DFT results

We ran r²SCAN+D3(BJ) on AuNO2F6 [#10] (remark: doubtful) and found that its theoretical lowest direct bandgap is 2.545 eV.
When Be2ZnHgS4 [#111] is calculated with r²SCAN, the theoretical lowest direct bandgap is 2.304 eV.
We ran GFN1-xTB (tight binding) on AlB5P5As [#6] (+2% uniaxial strain along [010], other dimensions held) and found that its theoretical lowest direct bandgap is 0.533 eV.
We ran rMGGAC on Ba3In2As3P [C2] and found that its theoretical lowest direct bandgap is 1.724 eV.
We ran TASK on InGaAlP3 [P3m1] (+0.5% biaxial strain in the (0001) plane) and found that its theoretical lowest direct bandgap is 2.104 eV.
We ran HISS on HfTiSe2Te2 [#6] (+1.5% biaxial strain in the (100) plane, other dimensions held) (remark: doubtful) and found that its theoretical lowest direct bandgap is 0.378 eV.
We ran HSE06 on Ag2GeS3 [#9] (+0.5% biaxial strain in the (010) plane) and found that its theoretical lowest direct bandgap is 1.549 eV, its strain energy is 0.226 meV per atom and its mean in-plane normal stress in the tension-positive convention is 0.371 GPa. In experiments on unstrained Ag2GeS3 (Cmc21), the smallest direct gap is 2.13 eV (powder, UV-vis diffuse reflectance).
When AgBSe2 [#122] is calculated with PBEsol, the theoretical lowest direct bandgap is 1.634 eV.
We ran HSE06 on MgHfN2 [#122] and found that its theoretical lowest direct bandgap is 3.759 eV.
When Li2HgI4 [#121] (at 0.5 GPa) is calculated with HISS, the theoretical lowest direct bandgap is 3.408 eV.
When FeAl3 [P42/mnm] is calculated with HSE06, the theoretical lowest direct bandgap is 1.361 eV.
When CoAg3C6P6 [P-31m] is calculated with HSE06, the theoretical lowest direct bandgap is 2.539 eV.
We ran r²SCAN on KGaTe2 [I4/mcm] and found that its theoretical lowest direct bandgap is 1.236 eV.
When BaCN2 (barium carbodiimide) [#166] (+0.5% biaxial strain in the (0001) plane) is calculated with rSCAN, the theoretical lowest direct bandgap is 4.138 eV.
When Ag2InGaSeTe3 [#1] (at 2 GPa) is calculated with PBEsol, the theoretical lowest direct bandgap is 0.236 eV.
We ran HSE06 on ZnSn3O4 [#25] and found that its theoretical lowest direct bandgap is 2.338 eV and its directionally averaged hole effective mass (harmonic mean) is 0.510 mₑ.
When GaBAs2 [#160] (at 5 GPa) is calculated with r²SCAN+D3(BJ), the theoretical lowest direct bandgap is 0.812 eV.
When Y2ScInN4 [#123] (-0.5% biaxial strain in the (001) plane) is calculated with M06-2X (remark: doubtful), the theoretical lowest direct bandgap is 4.220 eV.
When In3Ga2As2P3 [#160] is calculated with HSE06, the theoretical lowest direct bandgap is 0.768 eV.
When Sr3Ti2SnO9 [#164] is calculated with HSE06, the theoretical lowest direct bandgap is 4.264 eV.
When InGaZnO4 [R3m] (-3% biaxial strain in the (0001) plane) is calculated with r²SCAN0, the theoretical lowest direct bandgap is 4.049 eV. As measured, unstrained InGaZnO4 (R-3m) has a band gap of 3.27 eV (powder, optical gap).
We ran HISS+SOC on LaScAu2O6 [#10] and found that its theoretical lowest direct bandgap is 2.015 eV.
We ran HSE06@PBE on caesium silver bismuth chloride double perovskite and found that its theoretical lowest direct bandgap is 3.875 eV.
When Cs2Ag2ZrS3Se [#1] is calculated with AM05, the theoretical lowest direct bandgap is 2.442 eV.
We ran B1WC on Rb3NbSeTe3 [#160] and found that its theoretical lowest direct bandgap is 2.072 eV.
When Na2CdSiSe4 [#121] is calculated with HSEsol, the theoretical lowest direct bandgap is 2.932 eV.
We ran LDA on BF2 [#14] and found that its theoretical lowest direct bandgap is 4.669 eV.
When CuAgCdSnS4 [I-4] is calculated with HSE06, the theoretical lowest direct bandgap is 1.189 eV and the directionally averaged hole effective mass (harmonic mean) is 0.392 mₑ.
We ran HSEsol on PbSnO3 [R-3] (at 3 GPa) and found that its theoretical lowest direct bandgap is 4.106 eV. As measured, PbSnO3 (Fd-3m) at ambient pressure has a band gap of 2.8 eV (powder, UV-vis diffuse reflectance).
We ran r²SCAN+rVV10 on AgHg2AlTe4 [I-42m] (at 1.5 GPa) and found that its theoretical lowest direct bandgap is 0.642 eV.
We ran HSE06 on low-temperature orthorhombic NaCN [Pmmn] and found that its theoretical lowest direct bandgap is 7.086 eV.
When smithsonite (zinc(II) carbonate) is calculated with HSE06, the theoretical lowest direct bandgap is 6.815 eV.